DFT results

At the PBEsol+D3(BJ) level, Al3NSb2 in P3m1 (-2.4% biaxial strain in the (0001) plane) (remark: doubtful: it includes the strain energy of another functional's geometry) shows an E_strained − E_unstrained of -11.24 meV atom⁻¹.

According to PET-OMAD-S+D3(BJ) (machine-learned potential), SrLaGaO4 in I4mm (-1% uniaxial strain along [110]) has a volume per atom of 13.0 A^3/atom.

According to PBEsol, CoNiTe₂ in R3̄m has a volume per atom of 17.5 A^3/atom.

According to PBEsol, CsCl-type rubidium iodide (under 1 GPa) has a volume per atom of 38.8 A^3/atom. Experimentally, RbI (Fm-3m) at ambient pressure has a volume of 49.47 Å³/atom (diffraction).

According to r2SCAN+D3(BJ), molybdenum sulfoselenide in P3̄m1 ((0001) biaxial strain, ε = -0.8%) has a hole effective mass (harmonic mean over directions) of 0.829 m₀, an E_strained − E_unstrained of 2.172 meV atom⁻¹ and an average in-plane stress (tensile positive) of -2.125 GPa.

At the rev-vdW-DF2 level, MgSn2ZnO4 in P4mm shows a calculated energy gap of 1.51 eV.

At the PBE+D3(BJ) level, WReSe₃Te in P3m1 shows a net magnetic moment μ of 0.08 Bohr magnetons per atom.

According to AM05, FeB-type hafnium monosilicide in Pnma (under biaxial strain of +1.5% in the (001) plane, other dimensions fixed) has an electronic density of states near the Fermi level (within about 0.2 eV) of 0.225 states/eV per atom.